How well do first-principles methods describe RbAuCl4 (C2/c)?

Volume. Calculations give 38.3 Å³/atom with RPBE, 32.78 Å³/atom with PBE, 28.11 Å³/atom with r2SCAN+rVV10, 29.15 Å³/atom with PBE+D3, 29.01 Å³/atom with vdW-DF-cx, 29.16 Å³/atom with PBEsol, 31.95 Å³/atom with HSE06, 29.36 Å³/atom with HSEsol, 32.5 Å³/atom with MACE-MPA-0 (machine-learned potential), 26.01 Å³/atom with LDA, 29.83 Å³/atom with r2SCANh, 35.79 Å³/atom with BLYP, 29.83 Å³/atom with r²SCAN and 31.91 Å³/atom with PBE0. Measurements give 29.33 Å³/atom (diffraction).

Density. Calculations give 3.94 g/cm³ with r²SCAN, 3.58 g/cm³ with PBE and 4.17 g/cm³ with r2SCAN+rVV10. Experiment gives 3.95 g/cm³.

Band gap. Calculations give 2.19 eV with r2SCAN+D4, 2.63 eV with mTASK, on the r2SCAN+rVV10 structure, 2.06 eV with PBEsol-1/2, on the r2SCAN+rVV10 structure, 4.78 eV with G0W0 from HSE06, on the r2SCAN+rVV10 structure, 2.31 eV with SCAN+rVV10, 4.31 eV with GW (G0W0 from r2SCAN), 2.88 eV with TPSSh, 4.11 eV with PBE0, 1.70 eV with LDA, 2.09 eV with r2SCAN with its own U and V, on the r2SCAN+rVV10 structure, 4.31 eV with G0W0 from r2SCAN, on the r2SCAN+rVV10 structure, 3.18 eV with HSE06, 2.00 eV with PBEsol and 4.65 eV with an optimally tuned hybrid with spin-orbit coupling, on the r2SCAN+rVV10 structure. Experiment gives 2.37 eV (optical gap, layered ABX4 type, monoclinic, powder absorption spectroscopy).

Formation energy. Calculations give -1.071 eV/atom with MACE-MPA-0 (machine-learned potential), -1.179 eV/atom with r2SCAN+D3, -1.173 eV/atom with r2SCAN+D4, -0.989 eV/atom with PBEsol, -0.992 eV/atom with PBE, -1.021 eV/atom with PBE0, -1.154 eV/atom with optB88-vdW, -1.108 eV/atom with vdW-DF3-opt2, -1.016 eV/atom with HSE06, -1.132 eV/atom with r²SCAN, -1.128 eV/atom with r2SCAN0, -0.966 eV/atom with RPBE, -1.126 eV/atom with LDA and -1.006 eV/atom with MS2. Measurements give -614 kJ/mol, or -1.06 eV/atom (formation enthalpy, isoperibol solution calorimetry).